## cubic perovskite LaTiO3
mBEEF results
volume: 12.2 Å³ per atom
expt.: volume 12.05 Å³/atom (diffraction)

## Ag2Al in Pmmn, -1.5% biaxial strain in the (001) plane
PET-OMat-S (machine-learned potential) results
volume: 16.9 Å³ per atom

## MgZnPt6 in Fm-3m
rVV10 results
volume: 15.8 Å³ per atom

## Cd5S4Se in I4/m, +1% uniaxial strain along [001]
GGA-PBEsol results
volume: 20.2 Å³ per atom

## CsWSO6 in P312
r²SCAN results
volume: 16.0 Å³ per atom

## Sc5AgSeS7 in R3m
GGA-PBEsol results
volume: 21.7 Å³ per atom

## La3Cu2Ga4 in C2/m
r²SCAN results
volume: 22.4 Å³ per atom

## Ca2PdAu3Al2 in P3m1
MACE-MPA-0 (machine-learned potential) results
volume: 20.9 Å³ per atom

## PtRu in R-3m
rSCAN results
volume: 14.4 Å³ per atom

## MoRuIrO6 in P-3m1, at 4 GPa
r²SCAN results
volume: 9.6 Å³ per atom

## ordered Zr0.5Ti0.5O2 in P-42_1m, +2% uniaxial strain along [001]
PET-OMat-S (machine-learned potential) results
volume: 11.9 Å³ per atom

## CuNi in Pmma
EAM (force field) results
volume: 11.5 Å³ per atom

## ScGa2YN4 in Pmm2
WC results
volume: 13.8 Å³ per atom

## Sc6PtTe2 in P-62m
r²SCAN results
volume: 22.2 Å³ per atom

## Al3N2As in I-4m2, -0.75% biaxial strain in the (001) plane
PET-OMAD-S (machine-learned potential) results
volume: 13.7 Å³ per atom

## Ba2CuPd3Zn4 in C222, +1% uniaxial strain along [100]
PET-OMAD-S (machine-learned potential) results
volume: 20.2 Å³ per atom

## ScVCr2O6 in R3
MACE-MPA-0 (machine-learned potential) results
remark: not the ground state
volume: 10.8 Å³ per atom

## FeGeOS in P4/nmm
r2SCAN+rVV10 results
volume: 19.0 Å³ per atom

## CdHgZnTe3 in I4mm, at 1 GPa
GGA-PBEsol results
volume: 25.2 Å³ per atom

## ScAuIn5 in P4/mmm
HSE results
volume: 23.5 Å³ per atom

## YScSe in P4/nmm, +1.6% biaxial strain in the (001) plane
r²SCAN results
volume: 22.4 Å³ per atom

## ordered Mg0.125Zn0.875O in Cm, -1.6% biaxial strain in the (100) plane
r²SCAN results
volume: 11.7 Å³ per atom

## B7N5P2 in R3m
GFN1-xTB (tight binding) results
volume: 7.5 Å³ per atom

## CsNa2Sb in R3m
SevenNet-0 (machine-learned potential) results
volume: 43.6 Å³ per atom

## cubic GeS in Fm-3m
PET-MAD-S 1.6 (machine-learned potential) results
volume: 19.9 Å³ per atom
expt.: GeS (Pnma): volume 20.48 Å³/atom (diffraction)

## Sc2SbTe in Pmmn
r2SCAN+D3(BJ)-ATM results
volume: 25.6 Å³ per atom

## ordered Ge0.2Si0.8C in Cm
GGA-PBEsol results
volume: 10.6 Å³ per atom

## CuCr5Se8 in F-43m, +2.4% biaxial strain in the (001) plane
r²SCAN results
volume: 20.8 Å³ per atom

## W5Mo in P4/mmm
r²SCAN results
volume: 15.9 Å³ per atom

## Ge2As2Te5 in P-3m1, +1% uniaxial strain along [0001]
rev-vdW-DF2 results
volume: 27.8 Å³ per atom

## In2Al3As3Bi2 in Imm2
r²SCAN results
volume: 28.5 Å³ per atom

## MgIn2SnO6 in P-6m2
HSE results
volume: 12.6 Å³ per atom